formula; space group; system; functional; average volume per atom [A^3/atom]; measured
tetragonal AuIn5Sc; P4/mmm; -1% uniaxial strain along [001]; PET-OMAD-S (machine-learned potential); 23; -
tetragonal As4BeSn2Zn; I-4; -; DFT-r2SCAN; 24; -
monoclinic CHf2N; C2/m; -; N12; 12; -
orthorhombic NbReS8Zr2; Imm2; -; HSE06+D3(BJ); 19; -
SiN2; Pa-3; -2.4% biaxial strain in the (001) plane; SCAN+rVV10; 7; -
rhombohedral Ba8InN4; R-3m; -; DFT-r2SCAN; 36; -
WTiS2Se2; P-6m2; -; rev-vdW-DF2; 20; -
Rh2O3(II)-type ferric oxide; -; -0.75% biaxial strain in the (100) plane; rigid-ion Morse (force field); 9; unstrained Fe2O3 (R-3c): volume 10.06 Å³/atom (diffraction)